{"formula": "orthorhombic bismuth selenoiodide", "sg": "Pnma, No. 62", "xc": "rVV10", "formation energy [eV/atom]": -0.41, "expt.": "formation enthalpy = -103 kJ/mol, or -0.355 eV per atom (at 298 K, by electromotive force measurements)"}
{"formula": "monoclinic Ag₂In₂GeSe₆", "sg": "Cc, No. 9", "case": "after r2SCAN+rVV10 structural relaxation", "xc": "HISS", "calculated least direct gap [eV]": 1.73, "expt.": "optical gap = 1.55 eV (single crystal, 300 K, at fixed absorption level 300 cm-1, optical transmission)"}
{"formula": "hexagonal Fe₂BP₃O₁₂", "sg": "P6₃/m, No. 176", "xc": "PBE+U", "spin moment of Fe [μB]": 3.92}
{"formula": "V6O13", "sg": "C2/m", "xc": "DFT-PBEsol", "remark": "in its own antiferromagnetic order", "net magnetic moment [μB/atom]": 0.00}
{"formula": "fcc cesium", "xc": "revPBE+D3", "lattice constant a [Å]": 7.800}
{"formula": "Zn3P2S8", "sg": "P-4n2", "case": "on the r2SCAN structure", "xc": "PBEsol with ACBN0's U's", "calculated band gap [eV]": 2.98, "expt.": "band gap = 3.12 eV (optical)"}
{"formula": "orthorhombic dimanganese trioxide", "sg": "Pbca, No. 61", "xc": "revPBE+D3", "remark": "D3 may have made this false; in its own antiferromagnetic order", "net magnetic moment [μB/atom]": 0.00}
{"formula": "monoclinic nickel diphosphide", "xc": "r2SCAN-L", "formation energy [eV/atom]": -0.38, "expt.": "formation enthalpy = -30.9 kcal/mol (298 K)"}
{"formula": "Sr2InNbO6", "sg": "P21/c", "xc": "DFT-r2SCAN", "electronic permittivity": 4.31}
{"formula": "lacunar spinel GaV₄Se₈", "sg": "F4̄3m, No. 216", "xc": "HSE06+D3", "calculated least direct gap [eV]": 0.72, "expt.": "band gap = 0.17 eV (cubic lacunar spinel, single crystal, 300 K, infrared reflectivity)"}
{"formula": "chalcopyrite-type zinc silicon phosphide", "case": "based on the r2SCAN crystal structure", "xc": "r2SCAN with independent particles and G0W0's gap, at 589 nm", "refractive index": 3.22, "birefringence": 0.0229, "expt.": "refractive index = 3.31 (at 600 nm, in the basal plane, 300 K), size of the birefringence = 0.007 (at 2066 nm, 300 K)"}
{"formula": "tetragonal Ba₃InS₄Cl", "sg": "I4/mcm, No. 140", "case": "after r2SCAN+rVV10 structural relaxation", "xc": "CAM-B3LYP", "calculated least direct gap [eV]": 6.92}
{"formula": "inverse Heusler Fe₂CoSi", "xc": "r2SCAN0", "spin moment of Fe [μB]": 3.18, "spin moment of Co [μB]": 1.80}
{"formula": "Ru2VSi", "sg": "Fm-3m", "xc": "RPBE", "remark": "in its own antiferromagnetic order", "net magnetic moment [μB/atom]": 0.00}
{"formula": "rhombohedral Na₂Mg(CO₃)₂", "sg": "R3̄, No. 148", "xc": "optB88-vdW", "lattice constant a [Å]": 4.952, "lattice constant c [Å]": 16.307, "expt.": "a = 4.942, c = 16.406 Å (eitelite)"}
{"formula": "tetragonal scheelite BiVO4", "sg": "I41/a", "xc": "DFT-PBE", "lattice constant a [Å]": 5.166, "lattice constant c [Å]": 11.779, "expt.": "a = 5.147, c = 11.722 Å (tetragonal scheelite type)"}
{"formula": "Be4Si2O7(OH)2", "sg": "Cmc21", "xc": "RPBE", "formation energy [eV/atom]": -2.32}
{"formula": "θ-CuAl2", "sg": "I4/mcm", "xc": "DFT (LDA)", "isotropic shear modulus [GPa]": 45.6, "isotropic Young's modulus [GPa]": 121, "isotropic Poisson's ratio": 0.326, "elastic constant C11 [GPa]": 200, "elastic constant C12 [GPa]": 80.4, "elastic constant C13 [GPa]": 69.9, "expt.": "shear modulus = 41.4 GPa (4.2 K, ultrasonic pulse-echo), Young's modulus = 110 GPa, Poisson's ratio = 0.34"}
{"formula": "beta-iron disilicide", "xc": "HSEsol", "lattice constant a [Å]": 9.717, "lattice constant b [Å]": 7.612, "lattice constant c [Å]": 7.680, "expt.": "a = 9.879, b = 7.799, c = 7.839 Å (on the paper's own axes)"}
{"formula": "cubic cerium monosulfide", "sg": "Fm3̄m, No. 225", "xc": "optB88-vdW", "remark": "in its own antiferromagnetic order", "net magnetic moment [μB/atom]": 0.00}
{"formula": "rutile stannic oxide", "xc": "RPBE", "lattice constant a [Å]": 4.875, "lattice constant c [Å]": 3.251, "expt.": "a = 4.738, c = 3.187 Å (tetragonal)"}
{"formula": "TbMnO3", "sg": "Pnma", "xc": "DFT-PBE", "remark": "the highest of several in any direction", "LO phonon at Γ [cm⁻¹]": 656}
{"formula": "fluorite-type LuH2", "sg": "Fm-3m", "xc": "vdW-DF3-opt2", "formation energy [eV/atom]": -0.72, "expt.": "formation enthalpy = -208 kJ/mol"}
{"formula": "orthorhombic lithium gallium oxide", "sg": "Pna2₁, No. 33", "xc": "DFT-HSE06", "elastic constant C33 [GPa]": 162, "elastic constant C44 [GPa]": 54.4, "elastic constant C66 [GPa]": 55.6}